DFT results

ScLuO3 (space group P3m1)
functional: HSE06
calculated min. direct gap: 5.613 eV

SnWO5 (space group Pmm2, #25), pressurized to 12 GPa
functional: r²SCAN
V/N: 13.2 A^3/atom

K2TaNbO6 (space group P4/mmm, #123), pressurized to 10 GPa
functional: PBE
V/N: 12.4 A^3/atom

CdSc2S4 (space group Fd-3m)
functional: PBEsol
V/N: 21.8 A^3/atom

Al2TiO5 (space group Cmc21), +1% uniaxial strain along [010]
functional: PBEsol
remark: doubtful
directionally averaged hole effective mass (harmonic mean): 1.186 m₀

α-NaS (space group P-62m, #189), under biaxial strain of +0.8% in the (0001) plane
functional: PBEsol
directionally averaged hole effective mass (harmonic mean): 1.050 m₀

ordered Ge0.5Si0.5O2 (space group Cc, #9), under biaxial strain of +2% in the (100) plane
functional: PET-MAD-S 1.6 (machine-learned potential)
V/N: 15.2 A^3/atom

Cu3Au-type Pt3Zn
functional: r²SCAN
K_0: 235 GPa

Li2Be2SiS (space group P4mm, #99)
functional: RPBE
directionally averaged hole effective mass (harmonic mean): 0.527 m₀

ZrSi2O6 (space group C222, #21)
functional: PBE
ρ: 2.585 g/cc
average nearest-neighbor distance: 1.664 Å
cell length a: 5.204 Å
unit cell dimension b: 9.958 Å
cell length c: 6.034 Å
mean distance d_avg of the 4 nearest atoms from the Zr site: 1.958 Å

rock-salt PbSe (space group Fm-3m, #225), under biaxial strain of +0.5% in the (111) plane
functional: LAK
V/N: 31.8 A^3/atom
lab value: unstrained PbSe (Fm-3m): volume = 28.67 Å³/atom (298 K, diffraction)

HInO2 (space group Pmn21, #31)
functional: PBE
remark: doubtful: it includes the strain energy of another functional's geometry
enthalpy of formation: -1.36 eV atom⁻¹

TaTeSe, freestanding sheet, at the lattice parameters of MoTeSe
functional: PBEsol
frequency of the lowest Γ-point optical mode (negative values denote imaginary frequencies): -34.33 1/cm

Mo3ZrN2 (space group Amm2, #38), pressurized to 15 GPa
functional: r²SCAN
cell length a: 3.005 Å
unit cell dimension b: 6.923 Å
cell length c: 7.244 Å
ρ: 8.972 g/cc
average nearest-neighbor distance: 2.019 Å
mean distance d_avg of the 3 nearest atoms from the Mo site: 2.060 Å

BaFe2HfO6 (space group R3, #146)
functional: PBEsol
remark: doubtful
effective mass of electrons: 6.55 m₀

KLiH2Te2 (space group Pm, #6), uniaxially strained by +0.8% along [001]
functional: optB88-vdW
directionally averaged hole effective mass (harmonic mean): 0.796 m₀

Ti6AlSiC4 (space group P-6m2), -2% uniaxial strain along [11-20]
functional: PBE
V/N: 12.3 A^3/atom

ordered InAs0.75P0.25 (space group P-43m, #215)
functional: LDA
remark: doubtful
VRH shear modulus G: 23.96 GPa
Young's modulus (Voigt–Reuss–Hill average): 63.70 GPa
stiffness matrix element C11: 84.29 GPa
stiffness matrix element C12: 51.29 GPa
stiffness matrix element C44: 30.76 GPa
Poisson's ratio ν_H in the Hill approximation: 0.330

Ni2PtPd (space group Pmmm)
functional: SevenNet-0 (machine-learned potential)
remark: without LO-TO splitting
highest phonon wavenumber at q = 0 (without LO–TO splitting): 227 1/cm

CeNiSi2 (space group Cmcm, #63), under biaxial strain of -1% in the (001) plane
functional: PBE
V/N: 16.8 A^3/atom

Sb2STe2, sheet, +2.25% biaxial strain in its plane
functional: PBEsol
frequency of the lowest Γ-point optical mode (negative values denote imaginary frequencies): 44.68 1/cm

GeO2 (space group Cc, #9), under biaxial strain of -0.75% in the (001) plane
functional: LDA
effective mass of electrons: 0.51 m₀

HfZr6RuN8 (space group P2/m, #10)
functional: PBEsol
mean density of states in a window of roughly ±0.4 eV centred on E_F: 0.332 states/eV per atom

IrCo2Ni (space group P4/mmm, #123)
functional: PBEsol
remark: not the ground state
enthalpy of formation: 0.08 eV atom⁻¹